When Li3Mg2Ni2RuO8 (Cmm2, #35) is calculated with r²SCAN+U, the bulk modulus is 143 GPa.
When Ni2Pd4Cu3 (C2/m, #12) is calculated with r2SCAN, the bulk modulus is 175 GPa.
We ran r²SCAN+U on Mn4B6O12Te (I-43m, #217) and found that its bulk modulus is 173 GPa.
When MnRu3Si4 (R3, #146) is calculated with r2SCAN, the bulk modulus is 200 GPa.
We ran r²SCAN+U on SrTi11O20 (P-1, #2) and found that its bulk modulus is 152 GPa.
When NaCa6Ni3O12 (R32, #155) is calculated with r2SCAN, the bulk modulus is 129 GPa.
We ran r2SCAN on Mn2Pt2AlSi (P21/m, #11) and found that its bulk modulus is 125 GPa.
When Fe7CoRh6 (R-3, #148) is calculated with r2SCAN, the bulk modulus is 211 GPa.
We ran r²SCAN+rVV10 on Na2TeI6 (P21/c) and found that its bulk modulus is 15 GPa.
We ran r2SCAN on cubic perovskite lanthanum aluminium oxide and found that its bulk modulus is 212 GPa. Experimentally, LaAlO3 (rhombohedral perovskite, R-3c) has a bulk modulus of 177 GPa (XRD).
We ran r2SCAN on Co2Ga (I4/mmm) and found that its bulk modulus is 161 GPa.
We ran r2SCAN on VOsSi (Pnma, #62) and found that its bulk modulus is 219 GPa.
We ran r2SCAN on TiNiGe (P63mc) and found that its bulk modulus is 158 GPa.
When magnesium monosulfide (P63/m, #176) is calculated with r2SCAN, the bulk modulus is 50 GPa. In experiments on MgS (Fm-3m), the bulk modulus is 78.9 GPa (powder, high-pressure equation of state).
When diiron nickel tetraoxide (Imma, #74) is calculated with r²SCAN+U, the bulk modulus is 188 GPa. In the lab, NiFe2O4 (spinel, Fd-3m) shows a bulk modulus of 182 GPa.
When SnPo (Fm-3m, #225) is calculated with r²SCAN+rVV10, the bulk modulus is 46 GPa.